GGA-PBEsol gives indium gallium zinc oxide in R3m ([0001] axis strained uniaxially by -4.5%) a unit-cell edge length a of 3.371 Å, a length of lattice vector c of 24.64 Å, a ρ of 6.447 g/cm3, an average nearest-neighbor distance ⟨d_NN⟩ of 1.962 Å, a minimum first-shell distance around O of 1.896 Å and a longest center-to-vertex distance in the O coordination polyhedron of 2.197 Å. Experimentally, InGaZnO4 (R-3m) has a density of 6.1 g/cm³ (single crystal, epitaxial film, X-ray reflectivity). GGA-PBE predicts that Cu2CdSn in P-6m2 (-1.2% biaxial strain in the (11-20) plane) has a unit-cell edge length a of 4.184 Å, a length of lattice vector c of 4.943 Å, a ρ of 7.822 g/cm3, an average nearest-neighbor distance ⟨d_NN⟩ of 2.596 Å, a minimum first-shell distance around Sn of 2.725 Å and a longest center-to-vertex distance in the Sn coordination polyhedron of 2.731 Å. GGA-PBE predicts that Hf2 N5 Nb1 Ti2 in R3m has a unit-cell edge length a of 3.115 Å, a length of lattice vector c of 38.14 Å, a ρ of 9.566 g/cm3 and an average nearest-neighbor distance ⟨d_NN⟩ of 2.190 Å. GGA-PBEsol predicts that Hf1 O6 Pb2 Ta1 in P4/mmm has a unit-cell edge length a of 4.079 Å, a length of lattice vector c of 8.144 Å, a ρ of 10.66 g/cm3 and an average nearest-neighbor distance ⟨d_NN⟩ of 2.188 Å. r²SCAN predicts that Mo1 Nb1 W2 in P2/m has a unit-cell edge length a of 2.764 Å, a b of 4.535 Å, a length of lattice vector c of 5.287 Å, a ρ of 14.17 g/cm3, an average nearest-neighbor distance ⟨d_NN⟩ of 2.754 Å and a β angle of the conventional unit cell of 100.2 deg. GGA-PBEsol gives dimanganese arsenide in P4/nmm (nonmagnetic calculation) a unit-cell edge length a of 3.534 Å, a length of lattice vector c of 5.803 Å, a ρ of 8.467 g/cm3 and an average nearest-neighbor distance ⟨d_NN⟩ of 2.362 Å. When Mn2As (tetragonal, P4/nmm) is measured, a = 3.78 Å (powder, 298 K, x-ray diffraction). GGA-PBEsol gives C54 titanium disilicide (P = 12 GPa) a unit-cell edge length a of 4.651 Å, a b of 7.964 Å, a length of lattice vector c of 8.344 Å, a ρ of 4.472 g/cm3, an average nearest-neighbor distance ⟨d_NN⟩ of 2.474 Å and a minimum first-shell distance around Si of 2.468 Å. Experiment gives TiSi2 (C54, Fddd) at ambient pressure a density of 4.04 g/cm³. Experiment gives TiSi2 (Fddd) a = 4.8, b = 8.27, c = 8.55 Å (quoted from Rosenkranz and Frommeyer, on the paper's own axes). GGA-PBE predicts that As5 Ga4 In2 P1 in Pm (biaxially strained by +2.4% in the (001) plane) has a unit-cell edge length a of 7.356 Å, a b of 4.242 Å, a length of lattice vector c of 10.02 Å, a ρ of 4.857 g/cm3, an average nearest-neighbor distance ⟨d_NN⟩ of 2.502 Å and a minimum first-shell distance around As of 2.488 Å. r²SCAN predicts that V4GaS8 in F-43m has a unit-cell edge length a of 9.703 Å, a ρ of 3.854 g/cm3 and an average nearest-neighbor distance ⟨d_NN⟩ of 2.291 Å. When V4GaS8 (F-43m) is measured, a = 9.665 Å (295 K, synchrotron powder X-ray diffraction). r²SCAN predicts that Hf1 O4 W1 in P2₁ has a unit-cell edge length a of 5.020 Å, a b of 4.893 Å, a length of lattice vector c of 5.426 Å, a ρ of 10.90 g/cm3, an average nearest-neighbor distance ⟨d_NN⟩ of 2.051 Å and a β angle of the conventional unit cell of 102.9 deg. GGA-PBEsol gives Al3 As2 B1 Sb2 in Pmm2 a unit-cell edge length a of 3.990 Å, a b of 4.011 Å, a length of lattice vector c of 11.65 Å, a ρ of 4.322 g/cm3 and an average nearest-neighbor distance ⟨d_NN⟩ of 2.418 Å. GGA-PBE predicts that copper zinc tin selenide in I4̄2m has a unit-cell edge length a of 5.765 Å, a length of lattice vector c of 11.53 Å, a ρ of 5.437 g/cm3, an average nearest-neighbor distance ⟨d_NN⟩ of 2.465 Å, a minimum first-shell distance around Zn of 2.506 Å and a longest center-to-vertex distance in the Zn coordination polyhedron of 2.506 Å. In the lab, it shows a = 5.688, c = 11.401 Å (powder XRD) and a density of 5.67 g/cm³ (stannite, 298 K). GGA-PBEsol gives Al1 As3 Ga5 P3 in Pmm2 ([001] axis strained uniaxially by +1%) a unit-cell edge length a of 3.916 Å, a b of 3.916 Å, a length of lattice vector c of 16.80 Å, a ρ of 4.469 g/cm3, an average nearest-neighbor distance ⟨d_NN⟩ of 2.401 Å and a minimum first-shell distance around Ga of 2.375 Å. PBE+U gives Cs1 O9 Si3 V1 in P6̄c2 a unit-cell edge length a of 6.910 Å and a length of lattice vector c of 9.709 Å. PBE+D3(BJ) predicts that B1 H8 Na1 O7 in P1̄ (biaxially strained by +2% in the (001) plane) has a unit-cell edge length a of 6.747 Å, a b of 7.121 Å, a length of lattice vector c of 7.161 Å, a ρ of 1.760 g/cm3, an average nearest-neighbor distance ⟨d_NN⟩ of 1.153 Å and a minimum first-shell distance around H of 0.978 Å. In experiments on B1 H8 Na1 O7 (P-1), a = 6.837 Å (single crystal, single-crystal X-ray diffraction, on the paper's own axes). In experiments on unstrained B1 H8 Na1 O7 (P-1), the density is 1.7 g/cm³. PBE+D3(BJ) predicts that Mo1 S4 Zr1 in P6̄m2 has a unit-cell edge length a of 3.335 Å, a length of lattice vector c of 12.00 Å, a ρ of 4.532 g/cm3 and an average nearest-neighbor distance ⟨d_NN⟩ of 2.483 Å. PBE+U predicts that Eu2CoAu8 in P4/mmm has a unit-cell edge length a of 4.056 Å and a length of lattice vector c of 15.06 Å. GGA-PBEsol gives rubidium tetrachlorocuprate(II) in Cmce a unit-cell edge length a of 15.56 Å, a b of 6.996 Å, a length of lattice vector c of 6.997 Å, a ρ of 3.281 g/cm3, an average nearest-neighbor distance ⟨d_NN⟩ of 2.583 Å and a minimum first-shell distance around Rb of 3.273 Å. When it is measured, a = 15.54 Å (295 K, neutron powder diffraction, on the paper's own axes). GGA-PBEsol predicts that Co3 Mn3 Ni2 in P4mm (remark: doubtful) has a unit-cell edge length a of 3.459 Å, a length of lattice vector c of 6.969 Å, a ρ of 9.140 g/cm3 and an average nearest-neighbor distance ⟨d_NN⟩ of 2.434 Å. GGA-PBE gives Ga1 In1 P1 Sb1 in P3m1 (biaxially strained by +1% in the (0001) plane) a unit-cell edge length a of 4.316 Å, a length of lattice vector c of 7.136 Å, a ρ of 4.865 g/cm3, an average nearest-neighbor distance ⟨d_NN⟩ of 2.606 Å, a minimum first-shell distance around Sb of 2.702 Å and a longest center-to-vertex distance in the Sb coordination polyhedron of 2.775 Å. r²SCAN predicts that Ag1 Mo1 in Cmmm (biaxially strained by -2.4% in the (100) plane) has a unit-cell edge length a of 3.517 Å, a b of 3.972 Å, a length of lattice vector c of 4.599 Å, a ρ of 10.54 g/cm3, an average nearest-neighbor distance ⟨d_NN⟩ of 2.653 Å and a minimum first-shell distance around Mo of 2.653 Å. GGA-PBEsol gives Co1 Fe2 Mn2 Ni3 in P4mm (biaxially strained by -1.5% in the (001) plane) a unit-cell edge length a of 2.396 Å, a length of lattice vector c of 14.35 Å, a ρ of 9.199 g/cm3, an average nearest-neighbor distance ⟨d_NN⟩ of 2.393 Å, a minimum first-shell distance around Fe of 2.396 Å and a longest center-to-vertex distance in the Fe coordination polyhedron of 2.499 Å. GGA-PBEsol gives HfTiSi2 in P21/m (-2.4% uniaxial strain along [001]) a unit-cell edge length a of 5.120 Å, a b of 3.722 Å, a length of lattice vector c of 6.513 Å, a ρ of 7.563 g/cm3, an average nearest-neighbor distance ⟨d_NN⟩ of 2.520 Å and a minimum first-shell distance around Ti of 2.570 Å. LDA predicts that Ba2 O9 Sr1 Ti3 in P4mm (biaxially strained by +1.6% in the (001) plane) has a unit-cell edge length a of 3.974 Å, a length of lattice vector c of 11.63 Å, a ρ of 5.877 g/cm3, an average nearest-neighbor distance ⟨d_NN⟩ of 2.119 Å, a minimum first-shell distance around O of 1.893 Å and a longest center-to-vertex distance in the O coordination polyhedron of 1.987 Å.